First-principles data

At the PBEsol level, trigonal IrRbSe₂ (P3̄m1) (remark: doubtful) shows a static dielectric constant of 12.1.

According to PBEsol, orthorhombic Bi₂SiO₅ (Cmc2₁) (+3.6% shear strain between [001] and [010]) has a static dielectric constant of 30.2. Experimentally, unstrained Bi2SiO5 (orthorhombic, Cmc21) has a static permittivity of 30.

According to PBEsol, tetragonal GeSe₂ (I4̄2d) (-1.5% biaxial strain in the (110) plane) has a static dielectric constant of 11.9.

According to PBEsol, monoclinic Hg₂Li₂Fr₂TeSe₃ (C2) (remark: doubtful) has a static dielectric constant of 14.3.

At the r2SCAN level, tetragonal GaInLi₂Se₄ (I4̄) shows a static dielectric constant of 8.2.

At the r2SCAN level, Ag2B2STe2Se (C2) shows a static dielectric constant of 11.9.

According to PBEsol, BaAg2Cl8 (I422) (remark: doubtful) has a static dielectric constant of 7.2.

At the PBEsol level, In6WO12 (R-3) shows a static dielectric constant of 39.6.

According to PBEsol, ScZnRhO4 (Imma) (+1.5% biaxial strain in the (100) plane, other dimensions held) (remark: doubtful) has a static dielectric constant of 16.2.

According to PBEsol, monoclinic CaSr₂BaSe₂S₂ (P2/m) has a static dielectric constant of 15.5.

At the r2SCAN level, hexagonal SrSiTeO₆ (P6̄c2) (on the lattice of BaSiTeO6) shows a static dielectric constant of 10.3.

According to PBEsol, Mg2BeHgZn2Te6 (C2) (remark: doubtful) has a static dielectric constant of 11.3.

At the PBEsol level, CsBiS2 (R3m) shows a static dielectric constant of 35.1.

According to r2SCAN, orthorhombic LuLa₃S₄F₄ (Imm2) has a static dielectric constant of 24.3.

According to PBEsol, monoclinic LaScO₃ (C2/c) has a static dielectric constant of 31.6. In experiments on LaScO3 (Pnma), the static permittivity is 30 (298 K).

At the PBEsol level, tetragonal MgTe (P4₂/mnm) shows a static dielectric constant of 7.7. As measured, MgTe (β, wurtzite, P63mc) has a static permittivity of 6.1.

At the PBEsol level, triclinic BiTlNa₂I₄Br₂ (P1) shows a static dielectric constant of 12.9.

According to PBEsol, trigonal InCdRbBr₆ (P312) has a static dielectric constant of 7.4.

According to r2SCAN, orthorhombic Sc₂O₃ (Pbcn) (on the lattice of In2O3) has a static dielectric constant of 35.4. Experimentally, unstrained Sc2O3 (Ia-3) has a static permittivity of 14.

At the PBEsol level, monoclinic AuBO₂ (Cc) (on the lattice of AgBO2) (remark: doubtful) shows a static dielectric constant of 6.1.

According to r2SCAN+D3(BJ), tetragonal In₂LiNaTe₄ (I4̄) has a static dielectric constant of 8.6.

At the r2SCAN level, KTl2TaSe4 (I-42m) shows a static dielectric constant of 15.6.

According to LDA, zinc-blende BeSe (F-43m) has a static dielectric constant of 7.6.

According to r2SCAN, Sr4ZrPb3O12 (P-1) (-1.6% biaxial strain in the (010) plane) has a static dielectric constant of 20.3.

At the r2SCAN level, rhombohedral TaLiS₃ (R3c) (remark: doubtful) shows a static dielectric constant of 74.3.

According to LDA, cubic ZnTe (F4̄3m) (remark: doubtful) has a static dielectric constant of 11.3. Experimentally, it has a static permittivity of 10.4 (cubic, 300 K).

According to r2SCAN, orthorhombic PdTl₂Cl₃Br (Amm2) (+1.6% uniaxial strain along [001]) has a static dielectric constant of 11.8.

At the r2SCAN level, AgCuAl2S4 (I-42m) shows a static dielectric constant of 7.8.

At the r2SCAN level, monoclinic CsI₂ (C2/m) (+4.5% shear strain between [010] and [100]) shows a static dielectric constant of 11.2.

At the PBEsol level, monoclinic CuBOSe (Cc) (at 6 GPa) shows a static dielectric constant of 13.6.

According to PBEsol, RbMgCl3 (Pm-3m) (+0.5% biaxial strain in the (110) plane) has a static dielectric constant of 9.6.

At the PBEsol level, rhombohedral KNbO3 (R3m) (+2% biaxial strain in the (11-20) plane) shows a static dielectric constant of 33.1. In the lab, unstrained KNbO3 (perovskite, Amm2) shows a static permittivity of 700 (298 K).